First-principles data

## rutile RuO2
DFT-r2SCAN results
formation energy per atom: -1.19 eV per atom
experiment: formation enthalpy = -305 kJ/mol, or -1.054 eV/atom

## tetragonal U3Si
HSE06+D3 results
remark: in its own antiferromagnetic order
net spin moment: 0.00 μB per atom

## B2 AlNi
vdW-DF-cx results
elastic stiffness c33: 222 GPa
elastic stiffness c44: 123 GPa
elastic stiffness c66: 123 GPa
experiment: C44 = 116.8 GPa (single crystal)

## A15 SnV3 (space group Pm-3n, cubic)
rev-vdW-DF2 results
net spin moment: 0.00 μB per atom

## CrOCl (space group Pmmn, orthorhombic)
SCAN, Reuss's bound, as under hydrostatic pressure results
bulk elastic modulus: 15 GPa
experiment: bulk modulus = 29 GPa (orthorhombic FeOCl-type layered ambient phase, single crystal, single-crystal x-ray diffraction in diamond anvil cell)

## Ti4BaO9 (space group Pmmn, orthorhombic)
HSE06+D3 results
ε_s: 39.3
experiment: static permittivity = 40 (ceramic, 298 K)

## FeNdO3 (space group Pnma, orthorhombic), cell and ions relaxed in r2SCAN+U
DFT-HSE06 results
remark: 4f levels left out
calculated energy band gap: 3.63 eV
experiment: optical gap = 2.06 eV (orthorhombic)

## NaCaB5O6(OH)6·5H2O (space group P-1, triclinic)
HSE06+D3 results
unit-cell parameter a: 6.579 Å
b: 8.680 Å
lattice constant c: 12.701 Å
lattice angle α: 105.21 °
angle β between lattice vectors a and c: 90.46 °
lattice angle γ: 108.69 °

## ZnLa2BaO5 (space group I4/mcm, tetragonal)
DFT-PBE results
calculated energy band gap: 3.19 eV
experiment: optical gap = 4.7 eV (roughly, from a Tauc plot for an indirect gap, at an unstated temperature, by diffuse reflectance, on a powder)

## AsI3 (space group R-3)
RPBE results
remark: it relaxed far from the starting structure
atomic volume: 79.0 A^3/atom
experiment: volume = 40.19 Å³/atom (diffraction)

## In2HgSe4 (space group I-4, tetragonal)
rev-vdW-DF2 results
atomic volume: 29.0 A^3/atom
experiment: volume = 28.00 Å³/atom (diffraction)

## Sn3HgCs2Se8 (space group P212121, orthorhombic), lattice parameters and atomic positions from r2SCAN+rVV10
r2SCAN0 results
calculated energy band gap: 2.73 eV
experiment: band gap = 1.96 eV (orthorhombic)

## orthorhombic KCN (space group Pmmn, orthorhombic)
revPBE+D3 results
formation energy per atom: -0.31 eV per atom
experiment: KCN (Fm-3m): formation enthalpy = -113 kJ/mol (298 K)

## demicheleite-(Cl) (BiSCl)
DFT-r2SCAN results
binding energy per atom relative to free atoms: 2.94 eV per atom

## B2 CsBr
AM05 results
zone-center TO phonon frequency: 55.3 1/cm
experiment: zone-centre TO phonon = 74 cm⁻¹ (infrared absorption maximum)

## paratellurite (TeO2), at the r2SCAN geometry
PBE0 results
calculated energy band gap: 4.87 eV
experiment: band gap = 3.69 eV (powder, 295 K, diffuse reflectance)

## EuPd2Si2 (space group I4/mmm)
B3LYP results
formation energy per atom: -0.73 eV per atom

## bismuthinite (Bi2S3)
DFT-HSE06 results
unit-cell parameter a: 11.729 Å
b: 3.978 Å
lattice constant c: 11.175 Å
experiment: a = 11.316, b = 3.971, c = 11.178 Å (diffraction, on the paper's own axes)

## normal spinel Fe2ZnO4
HSE06+D3 results
remark: without LO-TO splitting
highest optical phonon frequency at Γ: 694 1/cm
experiment: highest zone-centre phonon = 647 cm⁻¹ (spinel, 300 K, Raman spectroscopy)

## α-MnS
BEEF-vdW results
spin moment at the Mn site: 4.23 Bohr magnetons
experiment: ordered moment = 5 μB (α, for Mn, low temperature, neutron diffraction)

## B1 RbF
DFT (LDA) results
atomic volume: 20.4 A^3/atom
experiment: volume = 22.43 Å³/atom (diffraction)

## chalcopyrite ZnSiP2 (space group I-42d, tetragonal)
r2SCAN+rVV10 results
shear modulus of a randomly oriented polycrystal: 59.8 GPa
E_iso: 149 GPa
ν_iso: 0.242
elastic stiffness c11: 151 GPa
elastic stiffness c12: 65.1 GPa
elastic stiffness c13: 70.6 GPa

## LuLa3Se6 (space group Pnnm, orthorhombic)
HSEsol results
atomic volume: 26.4 A^3/atom
experiment: volume = 26.68 Å³/atom (193 K, diffraction)

## In4Te3 (space group Pnnm, orthorhombic)
DFT-HSE06 results
formation energy per atom: -0.37 eV per atom
experiment: formation enthalpy = -235.5 kJ/mol (powder, 298.15 K, bomb calorimetry of the reaction with Te to InTe)